First-principles data

LDA predicts that Se at the I position (1-fold site) in TeI4 (tellurium tetraiodide) in P-1, #2 (1 of 24 replaced) (remark: doubtful) has a cell spin magnetic moment of 0.361 μB and a maximum spin magnetic moment on a single atom of 0.065 μB.

HSEsol predicts that NbRu4CuAl4 in Amm2 has a DOS near EF (about ±0.4 eV) of 0.215 states/eV per atom.

SOGGA gives a neutral Y-on-Zn antisite in Y4AgZn in P4/mmm (24-atom cell) a DOS near EF (about ±0.4 eV) of 1.263 states/eV per atom.

HSE06 predicts that the Ta3Nb5 (110) surface in P4/mmm, #123 (d_slab = 9.3 Å) (remark: doubtful: it includes the strain energy of another functional's geometry) has a surface energy σ of 2.4 J/m².

DD-PBE0 predicts that CsMnCl3 in R3m has a computed largest eigenvalue gap in the neighborhood of the Fermi level of 5.970 eV, a computed highest occupied to lowest unoccupied eigenvalue gap of 5.970 eV and a maximum spin magnetic moment on a single atom of 4.548 μB.

HSE06+D3(BJ) predicts that a sheet of IrSnS4 in C2/m, #12 (1L) has a work function φ of 6.8 eV.

r2SCAN+D3(BJ) gives Cl at the Se position (site 2 of 2) in Se2S in P21, #4 (1 of 24 replaced) a cell spin magnetic moment of 1 μB and a maximum spin magnetic moment on a single atom of 0.310 μB.

optPBE-vdW gives Pd3PtNi4Ge2Ti2 in I4mm, #107 (remark: doubtful: it includes the strain energy of another functional's geometry) an E_form of -0.4 eV per atom.

HSE12 gives a (100) film of CaRuP (roughly 12 angstroms thick, using the ordered phase's crystallographic axes, outermost calcium atoms replaced by lanthanum) a computed E_gap of 0.0 eV.

r2SCAN+SOC gives Ta4Nb3C7 in R-3m a DOS near EF (about ±0.4 eV) of 0.328 states/eV per atom.

rMS-RPBEl predicts that In substituting for Cd in chalcopyrite CdGeAs2 in I-42d (1 in 10) (remark: doubtful: it includes the strain energy of another functional's geometry) has a substitution energy of 0.4 eV.

SG4 predicts that SrRh6GeAs3 in P-6m2, #187 has a DOS near EF (about ±0.4 eV) of 0.472 states/eV per atom.

rMS-RPBEl predicts that neutral C in an interstitial position in CaScSe2 in P4/nmm, #129 (vs. pure elements, 32 atoms/cell) (remark: doubtful: it includes the strain energy of another functional's geometry) has a formation energy of 2.2 eV.

r2SCAN gives MnPd2Al4 in C2/m, #12 a magnetic moment of 0.5 μB/atom.

HSE06 predicts that the TiGeO4 (100) surface in I-4m2, #119 (d_slab = 3.7 Å) has a computed minimum direct band gap of 5.608 eV.

r2SCAN gives Li4V4Os4Sn3Pb in P-43m, #215 a formation energy referenced to the F-43m phases of LiVOsSn and LiVOsPb of -0.154 meV atom⁻¹.

PBEsol gives SrThCl6 in R-3, #148 an atomic volume of 32 A^3/atom.

PBEsol predicts that the BaPdGeSi2 (100) surface in I4mm, #107 (d_slab = 8.8 Å) has a work function φ of 3.7 eV.

LDA gives the LaAgSeTe (11-20) surface in R-3m, #166 (d_slab = 7.1 Å) an EA of 3.4 eV.

PBEsol gives the YbMgGe (100) surface in Pnma, #62 (d_slab = 7.2 Å) a DOS near EF (about ±0.2 eV) of 1.880 states/eV per atom.

r2SCAN+SOC gives the Ca2PdAu (010) surface in P21/m, #11 (d_slab = 6.7 Å) (remark: doubtful: it includes the strain energy of another functional's geometry) a surface energy σ of 0.9 J/m².

BEEF-vdW predicts that ZrTiCo2Ni12 in I4/mmm, #139 (remark: doubtful: it includes the strain energy of another functional's geometry) has an E_form of -0.1 eV per atom.

PET-OMat-S+D3(BJ) (machine-learned potential) gives K3BAs2 in C2/c, #15 an atomic volume of 30 A^3/atom.

PBEsol predicts that the Nb4Ru5Zn (110) surface in P4/mmm, #123 (d_slab = 4.4 Å) has a work function φ of 4.6 eV.

PBEsol predicts that Mg8Ag6Sn in R-3, #148 has an elastic stiffness constant C33 of 112.7 GPa, an elastic stiffness constant C44 of 25.12 GPa, a Poisson's ratio (Hill) of 0.317, a polycrystalline P-wave velocity of 4.232 km s⁻¹, a vt (polycrystal) of 2.192 km s⁻¹ and a θD from the mean sound velocity of 266.4 K.

MACE-MPA-0 (machine-learned potential) predicts that the TaNb2VC2 (11-20) surface in P3m1, #156 (d_slab = 7.7 Å) has a surface energy σ of 2.8 J/m².

r2SCANh gives a neutral In antisite on the Sc site in ScInSe2 in R-3m, #166 (periodic cell with 28 atoms) a computed largest eigenvalue gap in the neighborhood of the Fermi level of 0.453 eV and a computed highest occupied to lowest unoccupied eigenvalue gap of 0.453 eV.

r2SCAN predicts that TiCu3O4 in Cm, #8 has a DOS near EF (about ±0.2 eV) of 0.507 states/eV per atom.

r2SCAN gives Bi at the Sn position (next to 1 Ge and 3 Sn) in Sn2GeSi in P63mc, #186 (1 of 16 replaced) a lattice constant a of 4.268 Å, a c-axis length of 14.31 Å, a mean dopant–neighbour distance over the 4 closest atoms of 2.834 Å and a volume change per atom of 0.855 %.

PBEsol predicts that CuSO4 in P-42c has a DOS near EF (about ±0.4 eV) of 0.491 states/eV per atom, a spin polarization near the Fermi level of -54.61 % and a maximum spin magnetic moment on a single atom of 0.583 μB. Measurements on CuSO4 (Pnma) find an ordered moment of 1 μB (powder, for Cu, neutron diffraction).

PBEsol predicts that the Nb3As2P (010) surface in Imm2, #44 (d_slab = 5.1 Å) has a DOS near EF (about ±0.2 eV) of 0.870 states/eV per atom.

r2SCAN+D3(BJ)-ATM+SOC predicts that Ta2W in C2/m, #12 has a DOS near EF (about ±0.4 eV) of 0.944 states/eV per atom.